formula & symmetry & system & theory & result & experimental value \\
\hline
trigonal LiCrTe2 & #164 & - & PBEsol+DMFT & calculated energy gap 0.34 eV & - \\
monoclinic In6S7 & #11 & +1.6% axial strain in the [010] direction & PBEsol & volume 22.7 Å³ per atom & unstrained In6S7 (P21/m): volume 22.86 Å³/atom (diffraction) \\
tetragonal BaPb3S4 & #123 & - & MS0 & ΔHf -0.94 eV atom⁻¹ & - \\
Zn7STe6 & R-3m & - & PBEsol & density of electronic states g(E) within roughly 0.4 eV on either side of the Fermi level 0.406 states/eV per atom & - \\
trigonal Ga3BN2P2 & #156 & at 6 GPa & LDA+SOC & calculated energy gap 0.00 eV & - \\
Fe5Ni6Al & Immm & - & EAM (force field) & bulk elastic modulus 118 GPa & - \\
tetragonal MgMnGe & #129 & - & WC & magnetic moment per atom 0.66 μB/atom & - \\
orthorhombic In4AsSb3 & #42 & - & HSE06 & calculated energy gap 0.22 eV & - \\